First-principles data

When CaLa₂CrO₆ [R-3] is calculated with revPBE, the N(E) within ~0.2 eV of E_F is 0.595 states/eV per atom, the spin polarisation of the electronic states near the Fermi level is 100 % and the largest single-site spin moment (m_max) is 1.890 μ_B. When delta-MoN [P6₃mc] (+4.5% shear strain between [0001] and [1-100]) is calculated with PET-OMAD-S (machine-learned potential), the strain energy per atom is 15.37 meV/atom and the shear stress τ is 12.21 GPa. When BAlAsN [P3m1] is calculated with PET-OMat-S (machine-learned potential), the K_0 is 137 GPa. When AgYS₂ [R-3m] (on the lattice of NaYS2) is calculated with DFT (PBE), the C11 is 99.10 GPa, the C12 is 39.57 GPa, the C13 is 26.14 GPa, the C33 is 55.64 GPa and the C44 is -15.91 GPa. When a free-standing 2D crystal of SnPtS₂Se₂ (+2% uniaxial strain in its plane, at right angles to a shortest lattice vector, other dimensions held) is calculated with DFT (PBEsol), the harmonic average of the effective mass of holes over crystal directions is 0.398 m_e, the strain energy per atom is 3.413 meV/atom and the uniaxial stress (tension positive) is 1.494 N/m. We ran r2SCAN meta-GGA on wurtzite CdTe and found that its C33 is 69.46 GPa, its C44 is 11.54 GPa, its VRH Poisson's ratio is 0.347, its polycrystalline longitudinal sound velocity is 3.214 km/s, its polycrystalline transverse sound velocity is 1.556 km/s and its elastic-constant Debye temperature T_D is 158.7 K. In the lab, CdTe (F-43m) shows a Poisson's ratio of 0.4. In the lab, CdTe (zinc blende, F-43m) shows a Debye temperature of 163 K (from elastic constants). In the lab, CdTe (zincblende, F-43m) shows a longitudinal speed of sound of 3.4 km/s (300 K) and a transverse speed of sound of 1.7 km/s (300 K). We ran AM05 on Ti₈N₅ [P-4m2] and found that its N(E) within ~0.4 eV of E_F is 0.559 states/eV per atom. We ran DFT (PBEsol) on TiTa2NbCo8 [R3m] (-0.8% uniaxial strain along [0001]) and found that its V/N is 12 Å^3/atom. When SiGe3 [P-6m2] is calculated with GFN1-xTB (tight binding), the V/N is 24 Å^3/atom. We ran DFT (PBEsol) on w-InN (+0.75% uniaxial strain along [1-100]) and found that its computed electronic band gap is 0.0 eV. When unstrained InN (P63mc) is measured, the band gap is 0.7 eV (photoluminescence). We ran DFT (PBEsol) on Ni [Fm-3m] and found that its ρ is 9.401 g/cm³, its avg. NN distance r_NN is 2.447 Å, its unit-cell parameter a is 3.461 Å and its minimum pair distance r_min around Ni sites is 2.447 Å. Experimentally, Ni (Fm-3m) has a density of 8.9 g/cm³ (fcc, 298 K) and a = 3.52 Å. When beta-GaSe (+2.4% biaxial strain in the (0001) plane) is calculated with HSE06 hybrid DFT, the computed electronic band gap is 1.1 eV. In the lab, unstrained GaSe (hexagonal, P63/mmc) shows a band gap of 2.09 eV. We ran r2SCAN meta-GGA on HfGe₂Si₃N₈ [C2] (-3% biaxial strain in the (001) plane, other dimensions held) and found that its electron effective mass is 0.51 m_e. When SrReO₃ [P6₃mc] is calculated with DFT (PBEsol), the V/N is 14 Å^3/atom. We ran HSE06@PBE on ordered Ga₀.₅Al₀.₅N [P3m1] (+2% biaxial strain in the (11-20) plane, other dimensions held) and found that its computed smallest direct gap is 3.775 eV. We ran SevenNet-0 (machine-learned potential) on GeSnO₃ [Pm-3m] and found that its V/N is 13 Å^3/atom.